Computed values

Formula & Symmetry & Theory & Equilibrium volume predicted by a machine-learned interatomic potential [Å³ per atom] & Formation energy ΔE_f with structures relaxed and evaluated by a machine-learned interatomic potential [eV/atom] & MLIP energy above competing phases (MLIP-relaxed structures) [meV per atom] & experiment \\
\hline
monoclinic SrFe₂O₄ & P2₁/m & the learned potential PET-OMATPES, at its own relaxed structure and not DFT's & 13.07 & -2.024 & 17 & SrFe2O4 (P21/c): volume 14.32 Å³/atom (diffraction) \\